- Sc2AgGeN4 (P-6m2): PET-MAD-S 1.6 (machine-learned potential) heat of formation -0.69 eV per atom
- silver indium scandium oxide Ag2InScO4 (P-3m1), +2% biaxial strain in the (0001) plane: HSEsol calculated minimum direct band gap 3.050 eV
- zinc-blende AlAs, -2.4% uniaxial strain along [001]: SCAN hole effective mass mh* harmonically averaged over directions 0.278 m_0, strain energy 3.236 meV/atom, uniaxial stress σ (positive in tension) -1.823 GPa
- 3C-SiC (F-43m), +3% uniaxial strain along [110], other dimensions held: GW (G0W0 from PBE) calculated energy band gap 2.02 eV; vs lab value: unstrained SiC (3C, F-43m): band gap 2.3 eV (indirect)
- lithium aluminum selenide LiAlSe2 (R3m): GGA-PBE calculated minimum direct band gap 0.732 eV; vs lab value: LiAlSe2 (Pna21): band gap 3.6 eV (powder, optical band gap)
- Bi4S3Te3 (R3m): DFT-LDA (remark: doubtful: the gap is so narrow that the bands may be inverted) me* 0.28 m_0
- L12 Fe3Ga, spins ferromagnetic: GGA-PBEsol net magnetic moment μ 1.72 Bohr magnetons per atom
- yttrium indium gallium nitride YIn3Ga2N6 (P3m1): GGA-PBEsol hole effective mass mh* harmonically averaged over directions 1.217 m_0
- In2Al4N3Sb3 (P3m1), at 2 GPa: r2SCAN+rVV10 ΔV/V0 -2.570 %
- rock-salt PbTe (Fm-3m), +1% biaxial strain in the (001) plane, other dimensions held: PBE0@PBE calculated minimum direct band gap 1.637 eV; vs lab value: unstrained PbTe (rocksalt, Fm-3m): smallest direct gap 0.32 eV (300 K, direct)
- titanium ruthenium telluride TiRuTe (F-43m), +4.5% biaxial strain in the (111) plane: r²SCAN hole effective mass mh* harmonically averaged over directions 0.550 m_0, strain energy 49.91 meV/atom, average in-plane stress (σxx + σyy)/2 (tensile > 0) 8.951 GPa
- LaGdO2S (P3m1), +3% uniaxial strain along [11-20], other dimensions held: MACE-MPA-0 (machine-learned potential) strain energy 8.238 meV/atom, uniaxial stress σ (positive in tension) 4.588 GPa
- Co-Ni-Sn compound CoNi2Sn6 (I4/mmm), -2.4% biaxial strain in the (001) plane: GGA-PBEsol density of states within about 0.2 eV of the Fermi energy 0.368 states/eV per atom, strain energy 13.47 meV/atom, average in-plane stress (σxx + σyy)/2 (tensile > 0) -4.645 GPa
- MgCdZn2S4 (P3m1), +3% uniaxial strain along [0001], other dimensions held: GGA-PBEsol lowest optical phonon frequency at Γ (imaginary shown as negative) 44.60 cm^-1, one-third of the trace of the high-frequency dielectric tensor 5.657
- Ruddlesden-Popper Sr2HfO4, +2% uniaxial strain along [100]: DFT-LDA cell volume per atom 14.7 Å³/atom
- indium gallium arsenide In2Ga3As5 (Imm2), -2.4% biaxial strain in the (001) plane: r²SCAN cell volume per atom 24.3 Å³/atom
- SnHg3S4 (P4/mmm): r2SCAN+rVV10 density of states within about 0.2 eV of the Fermi energy 0.237 states/eV per atom
- VPtSe2Te2 (Pm): GGA-PBE (remark: doubtful) density of states within about 0.2 eV of the Fermi energy 0.276 states/eV per atom, degree of spin polarisation around EF 44.87 %
- In3AlP3As (P1): GGA-PBE (remark: doubtful: it includes the strain energy of another functional's geometry) energy relative to the ordered Cm structure -0.063 meV/atom
- SnSi3C4 (Amm2), +1.6% uniaxial strain along [100], other dimensions held: GGA-PBEsol lowest optical phonon frequency at Γ (imaginary shown as negative) 153.1 cm^-1
- PbSe, sheet, +1.2% biaxial strain in its plane: PET-OMAD-S (machine-learned potential) lowest optical phonon frequency at Γ (imaginary shown as negative) 31.27 cm^-1
- lanthanum tantalum oxide LaTaO4 (P-4m2), at 2.5 GPa: GGA-PBEsol calculated energy band gap 1.92 eV
- lithium phosphide Li3P (Fm-3m): GGA-PBE νH 0.171, vL (polycrystal) 7.601 km s⁻¹, polycrystalline transverse sound velocity 4.787 km s⁻¹, elastic Debye temperature θD 666.4 K
- HfZrW3Ti3Si8 (Pmm2), -1.2% biaxial strain in the (001) plane: GGA-PBE calculated energy band gap 0.00 eV
- InGa5As3Sb3 (Cm), +4.5% shear strain between [100] and [010]: PBE+D3 strain energy 4.558 meV/atom, shear stress σs 1.179 GPa
- indium sodium oxide In3Na5O4 (I4/mmm): GGA-PBE cell volume per atom 17.7 Å³/atom
- CrH2 (Fm-3m): GGA-PBEsol (remark: not the ground state) lowest optical phonon frequency at Γ (imaginary shown as negative) 1179 cm^-1
- lead bromide PbBr2 (Pnma), +2% uniaxial strain along [100]: r2SCAN+rVV10 cell volume per atom 36.1 Å³/atom
- L11 PtCu: GGA-PBEsol density of states within about 0.2 eV of the Fermi energy 0.424 states/eV per atom, Fermi velocity averaged over the Fermi surface 7.485 10⁵ m/s
- cadmium copper oxide CdCu2O3 (P3m1): GGA-PBE net magnetic moment μ 0.19 Bohr magnetons per atom
- Sn4AsF4Cl (Cm), +3% biaxial strain in the (010) plane, other dimensions held: rev-vdW-DF2 strain energy 4.379 meV/atom, average in-plane stress (σxx + σyy)/2 (tensile > 0) 1.353 GPa
- Ag2ClBr (R-3m), +1.5% biaxial strain in the (0001) plane: GFN1-xTB (tight binding) cell volume per atom 23.4 Å³/atom